DFT results

Task: estimate the r²SCAN result for BeMn₆Nb₆Si₃As₂ (space group P3).
Answer: E_form -0.52 eV/atom

Q: What does r²SCAN+rVV10 give for B₂O₂S (space group P2₁/c)?
A: The E_form is -1.81 eV/atom.

Q: What does r²SCAN give for PtWTi₂ (space group Fm3̄m)?
A: The G is 100 GPa and the E-modulus is 259 GPa.

Q: What does r²SCAN give for the MnMo(111) surface (space group Fd3̄m)?
A: The vacuum work function is 3.70 eV.

Task: estimate the r²SCAN+rVV10 result for Be₇Mg₅As₈ (space group P4̄2m).
Answer: G 30 GPa and E-modulus 79 GPa

Task: estimate the r²SCAN+rVV10 result for Rh₂ZnSiS₆ (space group P2₁).
Answer: ρ_calc 4.50 g cm⁻³, energy relative to the most stable decomposition products 36 meV atom⁻¹ and cohesive energy 4.37 eV/atom

Task: estimate the r²SCAN result for Cu2Mg2ZnO5 (space group C2/m).
Answer: site magnetic moment (max.) 0.64 μB, J_s 0.00 T and FM stabilisation energy against the most favourable competing order -7 meV per magnetic atom

Q: What does HSE06 give for vanadium monoxide (VO) (space group Pmmn)?
A: The site magnetic moment (max.) is 2.16 μB, the J_s is 0.00 T and the FM stabilisation energy against the most favourable competing order is -357 meV per magnetic atom.

Q: What does r²SCAN+rVV10 give for HfZrSnO6 (space group P21/c) (no spin)?
A: The ρ_calc is 7.65 g cm⁻³ and the cohesive energy is 6.87 eV/atom.

Q: What does HSE06 give for FeMgCsH₇ (space group C2)?
A: The calculated minimum direct band gap is 3.65 eV.

Task: estimate the r²SCAN+rVV10 result for Ta₅O₇ (space group P4/mmm).
Answer: ρ_calc 11.71 g cm⁻³, energy relative to the most stable decomposition products 58 meV atom⁻¹, cohesive energy 7.67 eV/atom and electronic density of states at the Fermi level N(E_F) 0.19 per eV per atom

Task: estimate the r²SCAN+U result for bixbyite titanium(III) oxide.
Answer: V/N 11.1 Å^3/atom
In the lab, Ti2O3 (R-3c) shows a volume of 10.44 Å³/atom (diffraction).

Task: estimate the r²SCAN result for Mg₄Y₂C₃Se (space group P2₁/m).
Answer: E_form -0.47 eV/atom

Q: What does r²SCAN give for TiGa₂O₂ (space group Pmma)?
A: The ρ_calc is 5.05 g cm⁻³, the energy relative to the most stable decomposition products is 136 meV atom⁻¹, the cohesive energy is 5.07 eV/atom and the electronic density of states at the Fermi level N(E_F) is 0.29 per eV per atom.

Task: estimate the r²SCAN+rVV10 result for RuO₇N₂ (space group P4̄2₁m).
Answer: site magnetic moment (max.) 0.50 μB, J_s 0.00 T and FM stabilisation energy against the most favourable competing order -28 meV per magnetic atom

Q: What does r²SCAN+U give for Co₂Ca₃O₅ (space group P2/m)?
A: The site magnetic moment (max.) is 2.44 μB, the J_s is 0.00 T and the FM stabilisation energy against the most favourable competing order is -37 meV per magnetic atom.

Task: estimate the r²SCAN+U result for Ba2LaWO6 (space group P21/c).
Answer: E_form -3.06 eV/atom

Task: estimate the r²SCAN+rVV10 result for Ru₂TiO₇ (space group Pnna).
Answer: site magnetic moment (max.) 1.02 μB, J_s 0.00 T and FM stabilisation energy against the most favourable competing order -137 meV per magnetic atom

Task: estimate the r²SCAN+rVV10 result for GeSb₂S₇ (space group P1̄).
Answer: E_form -0.24 eV/atom

Task: estimate the r²SCAN result for magnesium germanium phosphide (MgGeP₂) (space group Pna2₁).
Answer: G 35 GPa and E-modulus 89 GPa

Task: estimate the r²SCAN+U result for ZnCrF4 (space group P21/c).
Answer: E_form -2.64 eV/atom

Q: What does r²SCAN+rVV10 give for GeSeS (space group I2₁2₁2₁)?
A: The V/N is 25.2 Å^3/atom.

Task: estimate the r²SCAN result for Zr₃O₂ (space group P6₁22).
Answer: ρ_calc 6.75 g cm⁻³, energy relative to the most stable decomposition products 49 meV atom⁻¹, cohesive energy 6.86 eV/atom and electronic density of states at the Fermi level N(E_F) 0.43 per eV per atom

Task: estimate the r²SCAN result for VMn3C (space group Pm-3m).
Answer: net spin moment 1.24 μB per atom